With PBEsol, we obtain for Co3S4 (Fd-3m) a density of states within about 0.4 eV of the Fermi energy of 0.653 states/eV per atom.
With PBE, we obtain for D022 NbGa₃ a lowest ω_opt(Γ) (< 0 if imaginary) of 115.9 cm⁻¹.
With PBE, we obtain for lithium gallium selenide (R3m) a V/N of 24.2 Å³ per atom. Experimentally, LiGaSe2 (Pna21) has a volume of 22.98 Å³/atom (diffraction).
With PBE, we obtain for Sr₂TiSnO₆ (P4/mmm) ([110], [001] shear strain component = +6.75%) (remark: doubtful) an orientationally averaged effective hole mass (harmonic average) of 1.157 m_0.
With PET-OMAD-S (machine-learned potential), we obtain for ordered Hg₀.₅Mg₀.₅S (P6₃mc) a G_Hill of 15.23 GPa, a Young's modulus (Voigt–Reuss–Hill average) of 41.97 GPa, a single-crystal elastic constant C11 of 80.08 GPa, a single-crystal elastic constant C12 of 51.69 GPa, a single-crystal elastic constant C13 of 40.69 GPa and a single-crystal elastic constant C33 of 88.28 GPa.
Calculations on CoCu₃ (P6₃/mmc) with SCAN yield a density of states within about 0.2 eV of the Fermi energy of 0.973 states/eV per atom, a spin polarization around the Fermi energy of -68.24 % and a largest local spin magnetic moment μ_spin of 1.808 μ_B.
With GLLB-SC, we obtain for m-hafnium oxide (remark: doubtful) an orientationally averaged effective hole mass (harmonic average) of 4.054 m_0.
Calculations on AgCl (P63mc) with PET-OMat-S (machine-learned potential) yield a V/N of 27.6 Å³ per atom. Experiment gives AgCl (Fm-3m) a volume of 21.33 Å³/atom (diffraction).
Calculations on ErNi4Ag (F-43m) with MACE-MPA-0 (machine-learned potential) (remark: without LO-TO splitting) yield a highest optical phonon frequency at Γ of 277 cm⁻¹.
Calculations on AgCuCr₂O₄ (C2/m) ([100], [010] shear strain component = +2.25%) with SevenNet-l3i5+D3(BJ) (machine-learned potential) yield an energy difference ΔE with respect to the unstrained lattice of 0.346 meV/atom and a shear stress of 0.422 GPa.
Calculations on AgBPb (P63/mmc) with PET-OMAD-S (machine-learned potential) yield a V/N of 19.2 Å³ per atom.
Calculations on a two-dimensional (2D) nanosheet of ordered Hf₀.₅Zr₀.₅Se₂ (biaxial strain ε∥ = +1%) with PBE yield a lowest ω_opt(Γ) (< 0 if imaginary) of 49.56 cm⁻¹.
With PBEsol, we obtain for TiAgSi2 (P4/nmm) a density of states within about 0.2 eV of the Fermi energy of 0.448 states/eV per atom.
Calculations on NaNbSe₂ (P6₃/mmc) ((0001) biaxial strain, ε = -2.4%) with MACE-MPA-0 (machine-learned potential) (remark: without LO-TO splitting) yield a highest optical phonon frequency at Γ of 287 cm⁻¹.
Calculations on a sheet of WSe2 (+1% biaxial strain in its plane) with GFN1-xTB (tight binding) yield a lowest ω_opt(Γ) (< 0 if imaginary) of 178.7 cm⁻¹.
With PBEsol, we obtain for Pb₃Ti₂SnO₉ (Pm) ((001) biaxial strain, ε = +1%) a longest Ti–X distance (X = first-shell neighbor) of 2.255 angstrom and an out-of-plane strain ε⊥ for the (001) orientation of -0.732 %.